GW (G0W0@PBE) predicts that Al3P2As (P3m1) (+0.75% uniaxial strain along [0001]) has a calculated band gap of 1.91 eV.
GW (G0W0@PBE) gives InAlSb2 (P3m1) (+1% biaxial strain in the (0001) plane) a calculated smallest direct gap of 0.884 eV.
PET-OMat-S (machine-learned potential) gives L12-ordered PtFe$_{3}$ a longitudinal speed of sound in a polycrystal of 4.006 km/s, a transverse speed of sound in a polycrystal of 1.834 km/s and an elastic Debye temperature of 261.3 K.
Measurements on SrO2 (I4/mmm) at ambient pressure find a volume of 13.76 Å³/atom (diffraction). LDA gives orthorhombic SrO$_{2}$ (Cmmm, orthorhombic) (at a pressure of 4 GPa) a volume of 12.8 Å³ per atom.
PET-OMAD-S (machine-learned potential) gives AgLi3H8N4 (I-4) an energy of formation of -0.41 eV per atom.
PBE0 gives Sc2AlGaSiO8 (Cm) a calculated smallest direct gap of 6.425 eV.
PBEsol gives hexagonal CsSr$_{2}$AsCl$_{2}$ (P$\bar{6}$m2, hexagonal) an elastic constant C33 of 51.60 GPa, an elastic constant C44 of 11.66 GPa, a Poisson's ratio (Hill average) of 0.285, a longitudinal speed of sound in a polycrystal of 3.392 km/s, a transverse speed of sound in a polycrystal of 1.861 km/s and an elastic Debye temperature of 192.2 K.
PBE gives orthorhombic HfTiN (Pmn2$_{1}$, orthorhombic) ([010] axis strained uniaxially by +1.6%) a density of states within about 0.2 eV of the Fermi level of 0.480 states/eV per atom.
PBEsol predicts that monoclinic Al$_{4}$SnO$_{8}$ (C2/m, monoclinic) (biaxially strained by +0.75% in the (001) plane) has a calculated smallest direct gap of 3.534 eV.
SevenNet-0 (machine-learned potential) gives rhombohedral Hf$_{3}$O (R$\bar{3}$c, rhombohedral) an energy of formation of -1.26 eV per atom.
r2SCAN gives Hf2SrBaO6 (Fm-3m) a density of 7.958 g/cm³, a mean distance to the nearest neighbour of 2.239 Å, a lattice constant a of 8.271 Å and a mean distance from the Hf site to its 6 nearest neighbours of 2.068 Å.
PET-OMat-S (machine-learned potential) predicts that trigonal HfTi$_{3}$AlN$_{3}$ (P$\bar{3}$m1, trigonal) ([0001] axis strained uniaxially by +2.4%) has an energy relative to the unstrained cell of 5.413 meV/atom and a uniaxial stress, positive in tension of 6.120 GPa.
PET-OMat-S (machine-learned potential) predicts that Pb3Ge2Se5 (R-3m) has a shear modulus (Hill average) of 27.55 GPa, a Young's modulus (Hill average) of 69.37 GPa, an elastic constant C11 of 80.08 GPa, an elastic constant C12 of 22.98 GPa, an elastic constant C13 of 37.66 GPa and an elastic constant C33 of 76.14 GPa.
GFN1-xTB (tight binding) predicts that rhombohedral SnSi$_{3}$ (R3m, rhombohedral) ([11$\bar{2}$0] axis strained uniaxially by +0.5%) has a lowest optical phonon at the zone centre (negative if imaginary) of 56.97 cm⁻¹.
r2SCAN predicts that hexagonal Zn$_{7}$Mg (P$\bar{6}$m2, hexagonal) has a calculated band gap of 0.00 eV.
PBE predicts that monoclinic OsFeNi$_{6}$ (C2/m, monoclinic) (+3% equibiaxial strain in (001), other strain components zero) has a density of states within about 0.2 eV of the Fermi level of 1.245 states/eV per atom, a spin polarisation near the Fermi level of -17.79 %, a largest spin moment on one atom of 3.024 μB, an energy relative to the unstrained cell of 29.47 meV/atom and a mean in-plane stress, positive in tension of 12.66 GPa.
PBEsol gives tetragonal Ti$_{3}$SnS$_{8}$ (P$\bar{4}$m2, tetragonal) (at a pressure of 5 GPa) a calculated band gap of 0.00 eV.
PBEsol predicts that FeCo2 (R3m) (+3% biaxial strain in the (10-10) plane) has a calculated band gap of 0.00 eV.
In experiments on AuZn (Pm-3m), a = 3.15 Å (β' cP2). PBEsol predicts that beta′-AuZn has a density of 14.23 g/cm³, a mean distance to the nearest neighbour of 2.709 Å, a lattice constant a of 3.128 Å and a mean distance from the Au site to its 8 nearest neighbours of 2.709 Å.
PET-MAD-S 1.6 (machine-learned potential) predicts that hexagonal diamond Si (P6$_{3}$/mmc, hexagonal) has an elastic constant C44 of 45.99 GPa.
LAK gives SnSi7Ge8 (P-4m2) (at 6 GPa) a volume of 21.6 Å³ per atom.
PBE predicts that trigonal Zr$_{2}$TiC$_{3}$ (P$\bar{3}$m1, trigonal) has a volume of 12.1 Å³ per atom.
rev-vdW-DF2 predicts that trigonal Ti$_{4}$S$_{5}$Se$_{3}$ (P3m1, trigonal) (ordered P3m1 structure with 10% unlike-atom pairs) (remark: doubtful: it includes the strain energy of another functional's geometry) has an energy relative to the P3m1 order with 25% unlike pairs of -0.017 meV/atom.
CHGNet 0.3.0 (machine-learned potential) gives hexagonal Sc$_{3}$NSe$_{3}$ (P$\bar{6}$2m, hexagonal) ([11$\bar{2}$0] axis strained uniaxially by +3%) a volume of 20.4 Å³ per atom.
PBEsol predicts that a sheet of MoS2 (-1.6% biaxial strain in its plane) (remark: without LO-TO splitting) has a top optical phonon of 479 cm⁻¹.
LDA predicts that rhombohedral Y$_{2}$ScAlN$_{4}$ (R$\bar{3}$m, rhombohedral) (biaxially strained by +0.5% in the (10$\bar{1}$0) plane) (remark: doubtful: the gap is so narrow that the bands may be crossed or inverted) has a calculated band gap of 0.11 eV.
PBEsol gives orthorhombic AlVO$_{4}$ (Cmmm, orthorhombic) a calculated band gap of 0.20 eV.
PBEsol predicts that tetragonal Co$_{2}$NiSi$_{6}$ (I4/mmm, tetragonal) has a volume of 12.6 Å³ per atom.
PET-MAD-S 1.6+D3(BJ) (machine-learned potential) predicts that Ta3NbAs3P (C2) has a volume of 16.7 Å³ per atom.
In experiments on unstrained SrTiO3 (Pm-3m), the volume is 11.91 Å³/atom (diffraction). rigid-ion Morse (force field) predicts that cubic perovskite SrTiO$_{3}$ (biaxially strained by +1.5% in the (001) plane) has a volume of 12.3 Å³ per atom.
mBJ predicts that monoclinic TiGeN$_{2}$O (Cm, monoclinic) ([001]–[010] shear strain: +3%) has a calculated smallest direct gap of 3.054 eV.
HSE06@PBE predicts that tetragonal BaMg$_{3}$Al$_{2}$Nb$_{2}$O$_{12}$ (I4mm, tetragonal) has a calculated band gap of 3.02 eV.